First-principles data

α-NaFeO2-type SrHfN2 (R-3m) by LDA → volume 14 Å³/atom
chalcopyrite BeGeN₂ by HSEsol → computed E_gap 4.4 eV [experimental value: BeGeN2 (Pmc21): band gap 4.9 eV (powder, diffuse reflectance)]
strontium orthoplumbate (Sr₂PbO₄) (P2₁/m) by HSE06 → volume 19 Å³/atom [experimental value: Sr2PbO4 (Pbam): volume 15.47 Å³/atom (diffraction)]
Ca₂Zn₃STe₄ (R3m) by HSE06 → computed E_gap 2.1 eV
CaGaAlTe₄ (P4/nbm) by PBEsol → lowest Γ-point phonon frequency excluding acoustic modes (imaginary reported as negative) 52.32 cm-1
ZrPd₂O₆ (P3̄1m), +1% uniaxial strain along [1-100] by PBEsol → volume 11 Å³/atom
In₅GaP₅As (P3m1) by r2SCAN (remark: without LO-TO splitting) → top zone-centre optical mode 361 cm-1
LuAlTa₂O₈ (Imm2) by HSE06 → aggregate shear-wave velocity V_S 3.480 km/s, Debye temperature from elastic wave velocities 512.0 K
LiSnAs (P3m1) by rev-vdW-DF2 → elastic stiffness constant C33 19.18 GPa, elastic stiffness constant C44 5.60 GPa, polycrystalline Poisson's ratio ν (Hill average) 0.310
GaSCl (R3m) by rev-vdW-DF2 (remark: doubtful: two programs disagree under rev-vdW-DF2) → lattice thermal conductivity κ_L along c at 300 K 1.686 W/m-K
Pb₃CdTe₂S₂ (Pmmm) by SevenNet-l3i5 (machine-learned potential) → E_form -0.4 eV per atom
Ag₂BrCl (Cmmm) by HSE06 → computed minimum direct band gap 2.489 eV
lutetium niobate (LuNbO₄) (F4̄3m) by PBEsol → lowest Γ-point phonon frequency excluding acoustic modes (imaginary reported as negative) 53.29 cm-1, mean clamped-ion dielectric constant 2.379, n_avg (long-wavelength limit, mean over directions) 1.542, extraordinary minus ordinary refractive index 0.000
CdIr2Sn2 (P-3m1) by PBEsol → electronic density of states near the Fermi level (within about 0.2 eV) 0.432 states/eV per atom, VRH shear modulus G 51.00 GPa, Young's modulus (Voigt–Reuss–Hill average) 137.4 GPa, elastic stiffness constant C11 202.8 GPa, elastic stiffness constant C12 113.0 GPa, elastic stiffness constant C13 116.8 GPa
D03 triiron silicide, -3.6% uniaxial strain along [110], other dimensions held by LDA → electronic density of states near the Fermi level (within about 0.2 eV) 1.063 states/eV per atom, average Fermi velocity 1.742 10⁵ m/s, degree of spin polarisation around E_F 25.94 %, largest single-site spin moment (m_max) 2.386 μB [experimental value: unstrained Fe3Si (D03, Fm-3m): ordered moment 2.3 μB (for Fe, B site, approximate, neutron diffraction)]
HfNi₆Sb (P4/mmm) by HSE06 → E_form -0.3 eV per atom
TiAgAl₂ (P6̄m2) by LDA → volume 16 Å³/atom
In₄Sb₃P (Cm), +1% uniaxial strain along [001] by SevenNet-l3i5 (machine-learned potential) → volume 34 Å³/atom
La2PdIrMg4 (Amm2) by BEEF-vdW → volume 24 Å³/atom
SrRhGa (P4/nmm), -1.5% biaxial strain in the (001) plane by HISS → computed E_gap 0.0 eV
BaAlGaSe4 (Ama2) by PBEsol → E_form -1.2 eV per atom
Sc2InAlN4 (P4mm), +2.25% biaxial strain in the (001) plane by PBEsol → volume 11 Å³/atom
FeRh₃Al₂ (P4/mmm), -3% uniaxial strain along [100] by LDA → net magnetic moment μ 0.7 μB per atom
La₆Cu₃Ni (Amm2), -0.5% uniaxial strain along [010] by r2SCAN → volume 27 Å³/atom